Calculated properties

NaSi2As3 in P4_2/nmc by DFT (r2SCAN) => volume per atom 24 A^3/atom
BaCaH4 in P21/m by DFT (r2SCAN) => volume per atom 15 A^3/atom
Al2SrO4 in C2 by DFT (r2SCAN) => volume per atom 14 A^3/atom; vs experiment: Al2SrO4 (P21): volume 13.71 Å³/atom (diffraction)
MnLi31O8Cl16 in P4mm by DFT (r2SCAN) => volume per atom 13 A^3/atom
TiCu2SrS4 in P3_121 by hybrid DFT (HSE06) => volume per atom 21 A^3/atom
BiS3Cl3 in P-3 by DFT (r2SCAN) => volume per atom 32 A^3/atom
Zr8In in I4/mmm by DFT (r2SCAN) => volume per atom 23 A^3/atom
Zr2YN5 in P4/mmm by DFT (r2SCAN) => volume per atom 14 A^3/atom
Ti31TmC32 in Cm by DFT (r2SCAN) => volume per atom 10 A^3/atom
Sb5Te in C2/m by r2SCAN+D4 => volume per atom 32 A^3/atom
Rb3K9SiTe3F10 in R32 by hybrid DFT (HSE06) => volume per atom 24 A^3/atom
Cd4Ir9Co2Ta3 in Cmmm by DFT (r2SCAN) => volume per atom 16 A^3/atom